| Crystal | Space group | Case | Functional | Remark | Result | expt. |
|---|---|---|---|---|---|---|
| trigonal Al2C4Hf3Nb3 | No. 156 | - | SevenNet-l3i5 (machine-learned potential) | - | energy of formation -0.71 eV per atom | - |
| GaB2N3 | Imm2 | -0.8% biaxial strain in the (001) plane | PBEsol | - | static permittivity 9.1 | - |
| Hg5SeTe4 | Cm | -0.5% biaxial strain in the (001) plane | PBEsol | - | lattice constant a 15.04 Å; lattice constant b 4.543 Å; lattice constant c 11.16 Å; density 7.944 g/cm³; mean distance to the nearest neighbour 2.755 Å; shortest distance from Hg to its first shell of neighbours 2.664 Å | - |
| trigonal CSeSi2Te5 | No. 156 | - | r²SCAN | doubtful: it includes the strain energy of another functional's geometry | energy of formation 0.58 eV per atom | - |
| hexagonal Ba4F14Fe3 | No. 189 | - | PBE+U | - | largest spin moment on one atom 3.770 μB | - |
| MgAgAs-type ErNiSb | - | (001)-plane biaxial strain: -2.25% | LDA | - | mean Fermi velocity 0.428 10⁵ m/s; spin polarisation near the Fermi level -93.85 %; largest spin moment on one atom 2.590 μB | - |
| monoclinic HfO8TiZr2 | No. 6 | (010)-plane biaxial strain: -1% | PBE | - | volume 11.4 Å³ per atom | - |
| Gd2Ni3Ga2 | Pmma | - | PBE+U | - | net moment 2.08 μB per atom | - |
| Pb2HfNbO6 | P4mm | - | SevenNet-l3i5 (machine-learned potential) | - | energy of formation -2.22 eV per atom | - |
| GaAl3P2As2 | Pm | +1% biaxial strain in the (001) plane | PET-OMat-S (machine-learned potential) | - | volume 22.5 Å³ per atom | - |
| tetragonal Nd2NiO4 | No. 139 | P = 9 GPa | PBE+U | not the ground state | largest spin moment on one atom 2.864 μB | Nd2NiO4 (low-temperature tetragonal (LTT) Ruddlesden-Popper, P42/ncm) at ambient pressure: ordered moment 3.2 μB (powder, for Nd, 1.5 K, earlier experiment) |
| double perovskite Ca2O6SiTi | - | (001)-plane biaxial strain: +1.5% | PBEsol | doubtful | hole mass (harmonic mean over directions) 1.098 m_e | - |
| orthorhombic Mn2O3 | No. 63 | - | PBE | - | density of states within about 0.4 eV of the Fermi level 0.452 states/eV per atom; spin polarisation near the Fermi level 38.86 %; largest spin moment on one atom 3.790 μB | Mn2O3 (Pbca): ordered moment 3.1 μB (for Mn, 2 K, neutron powder diffraction) |
| Ta | Im-3m | - | LDA | - | volume 17.2 Å³ per atom | volume 18.01 Å³/atom (diffraction) |
| MgZrTa2O8 | P2 | - | PBEsol | - | energy of formation -3.07 eV per atom | - |
| cubic Pd2Si | No. 225 | - | PBEsol | - | lowest optical phonon at the zone centre (negative if imaginary) 193.9 cm⁻¹ | - |
| orthorhombic BiLiSeTe | No. 31 | - | optB88-vdW | - | calculated smallest direct gap 1.021 eV | - |
| orthorhombic Co3Fe | No. 25 | (001)-plane biaxial strain: -0.5% | TPSS | - | net moment 1.79 μB per atom | - |
| trigonal CoNiPd | No. 164 | - | PBEsol | - | volume 12.0 Å³ per atom | - |
| orthorhombic Se3TeW2 | No. 25 | - | HSEsol | - | calculated smallest direct gap 1.344 eV | - |
| rhombohedral CoFe2Ni2 | No. 166 | - | MACE-MPA-0 (machine-learned potential) | - | elastic constant C44 48.47 GPa | - |
| monoclinic CuIn2Sn | No. 12 | P = 2 GPa | r2SCAN+D3(BJ) | - | density of states within about 0.2 eV of the Fermi level 0.361 states/eV per atom; mean Fermi velocity 11.81 10⁵ m/s | - |
| trigonal Ge3Sn | No. 156 | (0001)-plane biaxial strain: -0.8% | r²SCAN | - | density of states within about 0.2 eV of the Fermi level 0.049 states/eV per atom | - |
| orthorhombic Ge5Si3 | No. 25 | (100)-plane biaxial strain: -0.75% | GFN1-xTB (tight binding) | - | volume 23.2 Å³ per atom | - |
| La5ScO9 | P3m1 | - | AM05 | doubtful | hole mass (harmonic mean over directions) 5.334 m_e | - |
| tetragonal FePt2 | No. 139 | - | PBEsol | - | net moment 1.19 μB per atom | - |
| theta-Al2O3 | C2/m | +0.5% uniaxial strain along [010] | rigid-ion Morse (force field) | without LO-TO splitting | top optical phonon 931 cm⁻¹ | unstrained Al2O3 (corundum, R-3c): highest zone-centre phonon 751 cm⁻¹ (ceramic, Raman backscattering) |
| cubic CoMnOsSi | No. 216 | - | PBEsol | without LO-TO splitting | top optical phonon 312 cm⁻¹ | - |
| monoclinic Lu2MnO6Pt | No. 14 | - | PBE+U | - | largest spin moment on one atom 4.520 μB | - |
| monoclinic BiGaS3 | No. 11 | - | PET-OMat-S (machine-learned potential) | - | bulk modulus 18 GPa | - |
| tetragonal O2Sn | No. 87 | - | PBEsol | - | energy of formation -1.49 eV per atom | O2Sn (P42/mnm): formation enthalpy -138.1 kcal/mol (291 K) |
| monoclinic B3Ni4 | No. 15 | (001)-plane biaxial strain: -2% | PBEsol | - | calculated band gap 0.00 eV | - |